Simulation summary

Task: estimate the r²SCAN result for CuInSe2 in I-42d, No. 122 (using the CuGaSe2 cell parameters).
Answer: calculated band gap 0.36 eV
Experiment gives unstrained CuInSe2 (chalcopyrite, I-42d) a band gap of 1.04 eV (single crystal, 300 K, spectroscopic ellipsometry).